V13Pd3 (Amm2, No. 38), neutral vanadium vacancy defect (Va_V) (site 1 of 7), 32-atom cell, V-rich growth conditions by DFT-r2SCAN → formation energy 2.79 eV
Fr2PtCl6 (Fm-3m), I substituting for Cl, 1 in 24 by DFT-HSE06 (remark: doubtful: it includes the strain energy of another functional's geometry) → substitution energy 0.62 eV
YScAlInN4 (P2/m, No. 10), neutral antisite Sc on the Al sublattice (Sc_Al), 32-atom supercell, elemental reference states by DFT-HSE06 (remark: doubtful: it includes the strain energy of another functional's geometry) → formation energy -1.99 eV
L12 PdCu3 (Pm-3m), Mg substituting for Pd, 1 in 8 by DFT-HSE06 → substitution energy 0.21 eV
zirconium diiodide, Br atom occupying an I lattice site (Br_I) (site 1 of 2) in a sheet, 1-in-24 replacement by DFT-HSE06 → substitution energy -0.51 eV
Hf3TaRu4 (P4/mmm, No. 123), neutral Ru vacancy defect (Vac_Ru) (14-fold site), 32 atoms/cell by HISS (remark: doubtful) → density of states within about 0.4 eV of the Fermi level 0.200 states/eV per atom
GaAlN2 (P3m1, No. 156), Si atom occupying a N lattice site (Si_N) (site 7 of 8), Si doping level: 4.17% by DFT-HSE06 (remark: doubtful) → net spin moment of the cell 1 μB
Mg2Rh (I4/mcm, No. 140), Li atom occupying a Mg lattice site (Li_Mg), 1-in-16 replacement by optB88-vdW → density of states within about 0.4 eV of the Fermi level 0.447 states/eV per atom
WCo8 (I4/mmm), Zn substituting for Co (next to 10 Co and 2 W), 1 in 24 by r2SCAN+rVV10 → density of states within about 0.4 eV of the Fermi level 0.977 states/eV per atom, spin polarisation near the Fermi level -38.66 %, net spin moment of the cell 34.45 μB, largest spin moment on one atom 1.780 μB
InAt3 (C2/m, No. 12), sheet, 2 monolayers by rVV10 → ionization energy 5.78 eV
Ga3N2P (C2, No. 5), (100) surface, 10.1 Å thick film by DFT-r2SCAN → electron affinity 4.30 eV
HfS2Br2 (C2/m, No. 12) by PET-OMat-S+D3(BJ) (machine-learned potential) → formation energy -1.41 eV per atom
Ba2IrPdIn4 (Amm2, No. 38), (110) surface, 9.8 Å thick film by DFT-r2SCAN → mean distance to the nearest neighbour 2.808 Å, distance between the film's outermost nuclei 8.873 Å, shortest distance between two atoms 2.587 Å
TiMoAl6 (P4/mmm, No. 123), Hg atom occupying an Al lattice site (Hg_Al) (next to 8 Al and 4 Ti), 1-in-24 replacement by SCAN → density of states within about 0.4 eV of the Fermi level 0.307 states/eV per atom
D0c Pt3Al by AM05+SOC → density of states within about 0.4 eV of the Fermi level 0.530 states/eV per atom
cadmium pyrotantalate (C2/m, No. 12) by DFT-PBEsol → onset of strong absorption (10 per μm) 3.963 eV, reflectance at 589 nm 12.15 %, refractive index at 589 nm 2.070, extinction coefficient at 589 nm 0.000, refractive index at 193 nm 2.185, extinction coefficient at 193 nm 0.900
MgMn2O8, Re atom occupying a Mn lattice site (Re_Mn) in a sheet, 1-in-6 replacement by HISS (remark: doubtful) → electron affinity 6.52 eV
copper indium sulfide (Pnma, No. 62) by PET-OMAD-S (machine-learned potential) (remark: without LO-TO splitting) → highest zone-center phonon 357 cm⁻¹; vs experimental value: CuInS2 (I-42d): highest zone-centre phonon 328 cm⁻¹ (infrared spectroscopy)
CsCdAs (P4/nmm, No. 129), (100) surface, 9.2 Å thick film by DFT (LDA) → electron affinity 2.49 eV
HfZrAs2S2 (C2, No. 5), neutral H interstitial (H_i), 30-atom supercell, elemental reference states by DFT-PBEsol → formation energy 0.58 eV
PdNiAuIn2 (P3m1, No. 156), neutral antisite Pd on the In sublattice (Pd_In) (next to 3 Au and 6 Pd), 30 atoms/cell by HSE12 → density of states within about 0.4 eV of the Fermi level 0.339 states/eV per atom
TiNi5 (Cmmm), (010) surface, 5.3 Å film by DFT-PBEsol → work function 4.66 eV
Pd5Au4Ag2 (P-1) by EAM (force field) → bulk modulus 165 GPa
Hf5TiSi4 (P4/m) by DFT-PBEsol → formation energy -0.86 eV per atom
8H-silicon carbide, Mn atom occupying a Si lattice site (Mn_Si) (site 2 of 4), Mn doping level: 3.12% by LC-ωPBE → net spin moment of the cell 3 μB, largest spin moment on one atom 3.185 μB
Hf5PtZn4 (P4/mmm, No. 123), Hg atom occupying a Zn lattice site (Hg_Zn) (next to 8 Hf, 1 Pt and 5 Zn), 1-in-16 replacement by DFT-r2SCAN → lattice constant a 3.339 Å, lattice constant c 16.11 Å, mean distance from the doped site to its 14 nearest neighbours 3.096 Å, change in volume per atom 0.996 %
Ta5W3 (P4/mmm, No. 123), (110) surface, 4.6 Å thick film by optB88-vdW (remark: doubtful) → density of states within about 0.2 eV of the Fermi level 1.087 states/eV per atom
BaMg6Ag4 (P-6m2, No. 187) by DFT-r2SCAN → volume 22.7 Å³ per atom
K2AgVSe4 (Fddd, No. 70) by DFT-HSE06 → calculated widest gap near the Fermi level 1.970 eV, calculated gap between filled and empty levels 1.970 eV
ScZn2 (P6_3/mmc, No. 194), Mg atom occupying a Zn lattice site (Mg_Zn) (6-fold site), 1-in-24 replacement by AM05 (remark: doubtful: it includes the strain energy of another functional's geometry) → substitution energy 0.72 eV
wolframite-type magnesium molybdate, Ag atom occupying a Mo lattice site (Ag_Mo), Ag doping level: 12.5% by DFT-r2SCAN → lattice constant a 4.676 Å, lattice constant b 5.683 Å, lattice constant c 4.933 Å, mean distance from the doped site to its 4 nearest neighbours 1.980 Å, change in volume per atom 0.400 %
Al7P4As3 (R3, No. 146) by DFT-r2SCAN → elastic Debye temperature 484.2 K